First-principles data

[GGA-PBE] diamond cubic tin: mean atomic volume = 36.9 A^3/atom; vs lab value: volume = 34.19 Å³/atom (diffraction)
[PET-OMAD-S (machine-learned potential)] rocksalt cesium bromide (No. 225): mean atomic volume = 46.4 A^3/atom
[GGA-PBE] ScAlN2 (P3m1), -1.5% biaxial strain in the (0001) plane: mean atomic volume = 12.4 A^3/atom
[MACE-MPA-0 (machine-learned potential)] AlBAs₂ (No. 115), -0.5% [100] uniaxial strain: mean atomic volume = 18.5 A^3/atom
[r²SCAN] α-potassium bifluoride: mean atomic volume = 13.2 A^3/atom; vs lab value: volume = 13.68 Å³/atom (diffraction)
[GGA-PBE] AuCu3-type ScIn₃: mean atomic volume = 23.4 A^3/atom; vs lab value: volume = 22.18 Å³/atom (diffraction)
[GGA-PBE] body-centered cubic sodium, I4̄3d before relaxation: mean atomic volume = 37.8 A^3/atom; vs lab value: volume = 37.71 Å³/atom (5 K, diffraction)
[GGA-PBEsol] CdS (Cmc21): mean atomic volume = 24.8 A^3/atom; vs lab value: CdS (F-43m): volume = 24.81 Å³/atom (diffraction)
[LDA] cadmoselite (cadmium selenide), at a pressure of 1 GPa: mean atomic volume = 27.1 A^3/atom; vs lab value: CdSe (P63mc) at ambient pressure: volume = 28.05 Å³/atom (diffraction)
[GGA-PBEsol] GaAl₃N₄ (No. 115), +3% [001] uniaxial strain: mean atomic volume = 10.8 A^3/atom
[MACE-MPA-0 (machine-learned potential)] Ge2Si (Fm-3m): mean atomic volume = 19.5 A^3/atom
[PET-OMAD-S (machine-learned potential)] CdZnS2 (P-4m2): mean atomic volume = 21.8 A^3/atom
[PET-MAD-S 1.6 (machine-learned potential)] LaAuGe (No. 186), ε_biax = -1.5% in the (0001) plane (remark: doubtful): mean atomic volume = 23.5 A^3/atom; vs lab value: unstrained LaAuGe (P63mc): volume = 23.45 Å³/atom (diffraction)
[GGA-PBEsol] half-Heusler TaFeSb (F-43m): mean atomic volume = 17.0 A^3/atom
[GGA-PBEsol] B₈PN₇ (No. 156): mean atomic volume = 6.6 A^3/atom
[LDA] Nowotny–Juza lithium zinc phosphide: mean atomic volume = 14.6 A^3/atom; vs lab value: volume = 16.08 Å³/atom (diffraction)
[GGA-PBE] rocksalt lanthanum monotelluride, ε_biax = -1.5% in the (111) plane: mean atomic volume = 34.2 A^3/atom; vs lab value: unstrained LaTe (Fm-3m): volume = 33.11 Å³/atom (diffraction)
[MEAM (force field)] hexagonal close-packed zirconium, +2.4% [112̄0] uniaxial strain: mean atomic volume = 23.4 A^3/atom; vs lab value: unstrained Zr (P63/mmc): volume = 23.28 Å³/atom (diffraction)
[PET-OMAD-S (machine-learned potential)] calcite-type indium borate: mean atomic volume = 10.5 A^3/atom; vs lab value: volume = 10.36 Å³/atom (296 K, diffraction)
[GGA-PBEsol] SrCu₂Sb₂ (No. 164): mean atomic volume = 23.8 A^3/atom
[GGA-PBEsol] TiTaW₂ (No. 99): mean atomic volume = 16.2 A^3/atom
[LDA] rocksalt titanium carbide: mean atomic volume = 9.7 A^3/atom; vs lab value: volume = 10.13 Å³/atom (diffraction)
[PET-OMAD-S (machine-learned potential)] rocksalt calcium oxide (No. 225), at a pressure of 12 GPa: mean atomic volume = 12.4 A^3/atom; vs lab value: CaO (Fm-3m) at ambient pressure: volume = 13.92 Å³/atom (298 K, diffraction)
[r²SCAN] TaWMo (I4mm): mean atomic volume = 16.4 A^3/atom
[PET-OMAD-S (machine-learned potential)] rocksalt zirconium nitride, +1% [110] uniaxial strain: mean atomic volume = 11.8 A^3/atom; vs lab value: unstrained ZrN (Fm-3m): volume = 11.99 Å³/atom (diffraction)
[SevenNet-0 (machine-learned potential)] beta-NiZn (No. 221): mean atomic volume = 12.0 A^3/atom; vs lab value: volume = 12.30 Å³/atom (diffraction)
[GGA-PBE] YAlGe (I41md): mean atomic volume = 21.2 A^3/atom; vs lab value: YAlGe (Cmcm): volume = 20.31 Å³/atom (diffraction)
[LDA] fcc platinum: mean atomic volume = 14.7 A^3/atom; vs lab value: volume = 15.08 Å³/atom (diffraction)
[SevenNet-l3i5 (machine-learned potential)] IrAl₃ (No. 194), ε_biax = -1.5% in the (0001) plane: mean atomic volume = 15.4 A^3/atom
[GGA-PBEsol] zincblende aluminum arsenide (No. 216): mean atomic volume = 22.9 A^3/atom; vs lab value: volume = 22.67 Å³/atom (diffraction)
[PBE+D3(BJ)] GaBP₂ (No. 160): mean atomic volume = 15.6 A^3/atom
[GGA-PBE] zincblende indium phosphide (No. 216), ε_biax = +1.5% in the (111) plane: mean atomic volume = 26.9 A^3/atom; vs lab value: unstrained InP (F-43m): volume = 25.41 Å³/atom (diffraction)